Simulation summary

Ga1 Ru3 [Fm3̄m, cubic], fixed Fe₃Ga cell; HSE06; electronic density of states near the Fermi level (within about 0.2 eV) 0.899 states/eV per atom; ⟨v_F⟩ 2.322 10⁵ m/s
Ru3NiAl4 [Pmmm]; r2SCAN; λ 0.234; electron mean free path (EMFP) at 300 K 14.08 nm
Ag2 Lu2 O5 Se2 Sr3 [I4/mmm, tetragonal]; SevenNet-l3i5 (machine-learned potential); modulus of rigidity (Hill average) 33.76 GPa; E_VRH 88.36 GPa; second-order elastic constant C11 141.2 GPa; second-order elastic constant C12 84.98 GPa; second-order elastic constant C13 43.83 GPa; second-order elastic constant C33 95.52 GPa
Al3 B1 P3 Sb1 [Amm2, orthorhombic]; r2SCAN; hole effective mass (harmonic mean over directions) 0.283 m0
Mg1 Sb2 Sr2 [Cmc2₁, orthorhombic]; PBEsol; V/N 33.0 Å^3/atom
C1 Mo2 Zr1 [P6₃/mmc, hexagonal]; LDA; electronic density of states near the Fermi level (within about 0.2 eV) 0.871 states/eV per atom
ZnZrF₆ (zinc hexafluorozirconate) [R3̄, rhombohedral], uniaxial strain ∥ [0001]: -0.8%; PET-OMAD-S (machine-learned potential); V/N 16.2 Å^3/atom
Al3 As4 In3 N2 [P3m1, trigonal]; PBEsol; formation enthalpy -0.18 eV per atom
rutile GeO2 [P42/mnm]; SOGGA11; static relative permittivity 15.5 [lab value: static permittivity = 14.5 (single crystal, in the basal plane, infrared reflectance)]
SiO₂ (silica) [Pnma, orthorhombic]; rigid-ion Morse (force field); V/N 9.3 Å^3/atom [lab value: SiO2 (P3221): volume = 12.55 Å³/atom (diffraction)]
Mg1 Pb4 S2 Se1 Te2 [C2/m, monoclinic]; PET-OMAD-S (machine-learned potential); modulus of rigidity (Hill average) 23.47 GPa; E_VRH 60.48 GPa; highest zone-center phonon frequency of the computed cell 221.9 cm-1; polycrystalline Poisson's ratio ν (Hill average) 0.289; polycrystalline longitudinal sound velocity 3.235 km s⁻¹; polycrystalline transverse sound velocity 1.764 km s⁻¹
Cs1 H2 Na1 Pt1 [R3m, rhombohedral]; LDA; V/N 25.2 Å^3/atom
Hf1 Ru1 Y4 [P4/mmm, tetragonal], fixed Sc₄HfRu cell; r2SCAN; electronic density of states near the Fermi level (within about 0.2 eV) 0.944 states/eV per atom; direction-averaged Drude plasma frequency 4.038 eV; Drude plasma frequency for light polarized in the basal plane 4.356 eV; Drude ħω_p (c-axis component) 3.314 eV; product of resistivity and electron mean free path, averaged over directions 12.19 10⁻¹⁶ Ω m²; ρ_0λ within the basal plane 10.25 10⁻¹⁶ Ω m²
ZrPd2 [Fmmm]; r2SCAN; calculated energy gap 0.00 eV
KICl2 [R-3m]; PET-OMat-S (machine-learned potential) (remark: without LO-TO splitting); maximum zone-center phonon frequency (no LO-TO splitting) 235 cm-1
Ag1 Pt1 Zn2 [P4/mmm, tetragonal]; r²SCAN+SOC; electronic density of states near the Fermi level (within about 0.2 eV) 0.212 states/eV per atom
Mg2GeSiSb4 [I-4]; GW (G₀W₀@HSE06); calculated minimum direct band gap 1.556 eV
Ag2 Br6 Ge1 Sn1 [R3, rhombohedral], under uniaxial strain of -4.5% in the [0001] direction, other dimensions fixed; r2SCAN; lowest zone-center optical phonon frequency (negative if imaginary) 26.24 cm-1
1T-palladium diselenide [P3̄m1, trigonal], under 20 GPa pressure; PET-MAD-S 1.6 (machine-learned potential); lowest zone-center optical phonon frequency (negative if imaginary) 126.6 cm-1
Ca2P2O7 [C2/m]; MACE-MPA-0 (machine-learned potential); lowest zone-center optical phonon frequency (negative if imaginary) 94.79 cm-1
Al1 Au1 Zr1 [P6₃/mmc, hexagonal], uniaxial strain ∥ [112̄0]: +1.5%; HSE06; lowest zone-center optical phonon frequency (negative if imaginary) -117.5 cm-1
Ag1 Cd1 Cu1 S4 Sn1 [I4̄, tetragonal]; r2SCAN; m_e* 0.08 m0
Na2 Pb2 S3 [C2/m, monoclinic]; PET-OMAD-S (machine-learned potential) (remark: without LO-TO splitting); maximum zone-center phonon frequency (no LO-TO splitting) 247 cm-1
O3 Sr2 Zn1 [Pnma, orthorhombic], +2% (100) biaxial strain; r2SCAN; V/N 14.9 Å^3/atom